{"formula": "SnO", "sg": "#31", "case": "-1.5% biaxial strain parallel to (100)", "xc": "r2SCAN+D3(BJ)", "remark": "doubtful", "lattice constant b [Å]": 5.656, "lattice constant c [Å]": 3.985}
{"formula": "coronene (C24H12)", "xc": "r2SCAN+D3(BJ)", "remark": "doubtful: two programs disagree under rVV10", "lattice constant b [Å]": 4.637, "experiment": "a = 10.085, b = 4.691 Å (single crystal, 295 K, single-crystal X-ray diffraction, on the paper's own axes)"}